Calculated properties

Formula	Space group	measured	Method	Remark	Result
Hf4AuGaC2	P-6m2	-	r2SCAN	-	density of electronic states at ε$_{F}$ 0.57 per eV per atom
cubic titanium iridium nitride Ti$_{4}$Ir$_{2}$N	Fd$\bar{3}$m	-	r2SCAN	-	average Bader volume per Ti atom 9.5 Å³; average Bader volume per Ir atom 23.8 Å³; average Bader volume per N atom 11.8 Å³
tetragonal Fr$_{4}$PoSe	P4/mmm	-	r²SCAN + SOC	-	valence-band spin-splitting energy 0.00 meV; α (VB spin splitting) 0.00 eV Å; conduction-band spin splitting 0.00 meV; spin-splitting strength α in the conduction band 0.00 eV Å
rhombohedral PaNF	R$\bar{3}$m	-	r2SCAN	-	E above hull 4 meV/atom; cohesion energy 6.86 eV per atom; mass per unit volume 10.06 g/cm³; formation enthalpy with spin-orbit coupling -2.857 eV per atom
tetragonal ordered Li$_{2}$PtCd$_{0.5}$Zn$_{0.5}$	P$\bar{4}$m2	-	r2SCAN	-	spectral extent of optical hyperbolicity 0.00 eV; avg. Im ε$_{inter}$ for λ from 800 to 2500 nm 30
triclinic C$_{18}$H$_{14}$N$_{4}$O$_{2}$S	P$\bar{1}$	-	r²SCAN+rVV10	-	C 2p orbital occupancy per atom 2.7; centroid of the occupied C 2p PDOS (E$_{VBM}$ = 0) -5.40 eV; H 1s orbital occupancy per atom 0.7; centroid of the occupied H 1s PDOS (E$_{VBM}$ = 0) -6.19 eV; O 2p orbital occupancy per atom 4.4; centroid of the occupied O 2p PDOS (E$_{VBM}$ = 0) -4.39 eV
Ag2Cd(CO3)2	R-3	-	r²SCAN shifted to the HSE06 gap	-	ordinary index n$_{o}$ at 589 nm (E ⊥ c) 1.92; n$_{c}$(589 nm) 1.71
triclinic C$_{11}$H$_{14}$CuN$_{4}$O$_{7}$	P$\bar{1}$	-	HSE06	-	calculated energy gap 3.68 eV
triclinic lithium cadmium chromium chloride Li$_{2}$CdCrCl$_{6}$	P1	-	HSE06	-	calculated energy gap 3.20 eV
orthorhombic Tl$_{3}$ICl$_{2}$	Immm	-	r²SCAN+rVV10 shifted to the HSE06 gap	-	n$_{∞}$ 2.21; high-frequency dielectric constant 4.90; real part of the complex refractive index at 589 nm 2.35; Δn (long-wavelength limit) 0.012; birefringence value (Δn) at λ = 589 nm 0.022; direct absorption edge (α = 1 μm⁻¹) 2.71 eV
La3CoSn3	C2/m	-	r2SCAN	-	volume per atom 28.9 Å3/atom
LaAlSi	I-4m2	LaAlSi (I41md): plasma energy = 1.49 eV (single crystal, 295 K, infrared reflectivity)	r2SCAN	-	intraband plasma frequency 1.77 eV; rms band velocity at the Fermi level 4.10 ×10⁵ m/s; bulk resistivity × electron mean free path 70.3 ×10⁻¹⁶ Ω m²; min. plasma freq. 1.72 eV; Drude plasma energy (maximum over directions) 1.79 eV; resistivity–mean free path product along the best axis 66.8 ×10⁻¹⁶ Ω m²
La2AuGaSe5	Cmc21	-	r²SCAN+rVV10	-	E above hull 92 meV/atom; cohesion energy 4.64 eV per atom; mass per unit volume 6.90 g/cm³; formation enthalpy with spin-orbit coupling -1.438 eV per atom
monoclinic iron ruthenium phosphide FeRuP$_{4}$	P2/m	-	r2SCAN	-	m$_{e}$* (DOS) 2.2 m0; effective density of states for electrons at T = 300 K 8.4e+19 per cm³; energy offset of the second conduction band from the first 0.51 eV; hole effective mass 0.75 m0; hole density-of-states effective mass 1.4 m0; VB effective density of states at 300 K 4e+19 per cm³
monoclinic Sr$_{3}$Ni$_{2}$In$_{3}$ intermetallic	C2/m	-	r2SCAN	-	formation energy -0.38 eV per atom
monoclinic rubidium zinc bromide Rb$_{2}$ZnBr$_{4}$	P2$_{1}$/c	-	r²SCAN+rVV10	-	average Bader volume per Rb atom 29.2 Å³; average Bader volume per Zn atom 13.4 Å³; average Bader volume per Br atom 41.4 Å³
Na3SrEu2Sb2As	Amm2	-	r²SCAN+rVV10	-	formation energy -1.01 eV per atom
ZnRh2B2	I4/mmm	-	r2SCAN	-	electric field gradient (EFG) V$_{zz}$ at boron nuclei -1.10 ×10²¹ V/m²; boron electric field gradient (EFG) asymmetry parameter 0.00; B quadrupolar coupling constant C$_{Q}$ (absolute value) 1.08 MHz; highest B NQR frequency 0.541 MHz
tetragonal scandium hafnium indium nitride ScHf$_{2}$InN	P4/mmm	-	r2SCAN	-	density of electronic states at ε$_{F}$ 0.62 per eV per atom
trigonal V$_{2}$WSe$_{2}$S$_{4}$	P3m1	-	r²SCAN+rVV10	-	mass per unit volume 5.48 g/cm³
ScZr2N3	P-3m1	-	r2SCAN	metallic, and in good metals electrons carry most of the heat	electronic thermal conductivity from the Wiedemann–Franz law at 300 K 42 W m⁻¹ K⁻¹; Pugh's ductility index (B/G) 1.46; longitudinal sound velocity 8.64 km s⁻¹; transverse sound velocity 5.17 km s⁻¹; mean sound velocity v$_{m}$ 5.72 km s⁻¹; T$_{Debye}$ 748 K; amorphous limit of the lattice thermal conductivity 2.0 W m⁻¹ K⁻¹
tetragonal ordered LaRh$_{2}$As$_{0.5}$P$_{1.5}$	P$\bar{4}$m2	-	r2SCAN	-	total magnetic moment per atom 0.00 Bohr magnetons per atom
tetragonal LaW$_{2}$Si$_{2}$C	P4/mmm	-	r2SCAN	-	C$_{11}$ 435 GPa; C$_{12}$ 88.9 GPa; C$_{13}$ 86.6 GPa; C$_{33}$ 307 GPa; C$_{44}$ 102 GPa; C$_{66}$ 114 GPa
orthorhombic Ca$_{2}$Au$_{4}$Al$_{3}$ intermetallic	Cmce	-	r2SCAN	-	intraband plasma frequency 4.22 eV; rms band velocity at the Fermi level 6.02 ×10⁵ m/s; bulk resistivity × electron mean free path 17.8 ×10⁻¹⁶ Ω m²; min. plasma freq. 3.78 eV; Drude plasma energy (maximum over directions) 4.48 eV; resistivity–mean free path product along the best axis 16.4 ×10⁻¹⁶ Ω m²
tetragonal YCu$_{9}$Sn$_{2}$ intermetallic	P4/mbm	-	r2SCAN	-	smallest copper–copper separation d$_{min}$ 2.39 angstrom; minimum Cu–Sn interatomic distance 2.65 angstrom; minimum Y–Cu interatomic distance 3.06 angstrom
Fe2AlGe	Fm-3m	-	r2SCAN	-	C$_{11}$ 248 GPa; C$_{12}$ 57.9 GPa; C$_{44}$ 121 GPa
SrCuSi2	Pnma	-	r2SCAN	-	reflectivity for light of wavelength 450 nm 41 %; reflectivity for light of wavelength 550 nm 42 %; reflectivity for light of wavelength 633 nm 43 %; reflectivity for light of wavelength 650 nm 43 %
BaAu6Al2Sn2	P-1	-	r2SCAN	-	intraband plasma frequency 3.89 eV; rms band velocity at the Fermi level 6.46 ×10⁵ m/s; bulk resistivity × electron mean free path 23.0 ×10⁻¹⁶ Ω m²; min. plasma freq. 3.48 eV; Drude plasma energy (maximum over directions) 4.49 eV; resistivity–mean free path product along the best axis 18.4 ×10⁻¹⁶ Ω m²
orthorhombic ScInO$_{2}$Cl$_{2}$	Pmm2	-	r²SCAN+rVV10	-	average Bader volume per Sc atom 9.0 Å³; average Bader volume per In atom 12.7 Å³; average Bader volume per O atom 14.2 Å³; average Bader volume per Cl atom 31.6 Å³
triclinic Sr$_{4}$Bi$_{11}$ intermetallic	P$\bar{1}$	-	r²SCAN+rVV10	-	Bi 6s orbital occupancy per atom 1.9; occupied Bi 6s band centre relative to E$_{F}$ -10.79 eV; Bi 6p orbital occupancy per atom 3.5; occupied Bi 6p band centre relative to E$_{F}$ -2.46 eV
monoclinic Cs$_{2}$Ga$_{2}$O(BO$_{3}$)$_{2}$	P2$_{1}$/c	-	r²SCAN shifted to the HSE06 gap	-	direct absorption edge (α = 1 μm⁻¹) 6.16 eV; calculated absorption onset energy minus bandgap 0.42 eV; direct absorption edge (α = 10 μm⁻¹) 7.11 eV; direct absorption coefficient at 589 nm 0.00 per μm; ideal solar cell efficiency η (thickness L = 0.5 μm, direct absorption) 0.0 %
Ba8SrCa3W4O24	P-1	-	r2SCAN	-	Ba 5p orbital occupancy per atom 5.9; centroid of the occupied Ba 5p PDOS (E$_{VBM}$ = 0) -10.66 eV; W 5d orbital occupancy per atom 3.1; centroid of the occupied W 5d PDOS (E$_{VBM}$ = 0) -3.76 eV; O 2p orbital occupancy per atom 5.1; centroid of the occupied O 2p PDOS (E$_{VBM}$ = 0) -1.74 eV